DFT results

PbSiGe2 in No. 160, (11-20) face, 4.2 Å slab
functional: PBE+D3(BJ)
computed energy gap: 0.36 eV

Li2GeO3 in Cmc21, (100) surface, 14.4 Å film
functional: GGA-PBE
computed energy gap: 3.81 eV
observed: bulk Li2GeO3 (Cmc21): optical gap 6.0 eV

NiPt, (110) film, about 12 Å thick ({100} on the underlying cubic axes), with Cu for the outermost Pt
functional: DFT-LDA
computed energy gap: 0.00 eV

KF in Fm-3m, (001) surface, 10.8 Å film
functional: PBE0@PBE
computed energy gap: 7.77 eV
observed: bulk KF (rocksalt, Fm-3m): band gap 10.7 eV

rocksalt indium(II) selenide in No. 225, (110) face, 10.5 Å slab
functional: GGA-PBE
computed energy gap: 0.00 eV
observed: bulk InSe (phase not stated): band gap 1.2 eV (approximate)

SbTaSe4, sheet
functional: HSEsol
remark: doubtful: the step to a band edge, which was taken from another method's bands, may not hold here
computed energy gap: 0.00 eV

W3S5Se in No. 8
functional: DFT-LDA
computed energy gap: 0.83 eV

Ba2Sb in No. 139, (100) face, 7.9 Å slab
functional: DFT-LDA
computed energy gap: 0.00 eV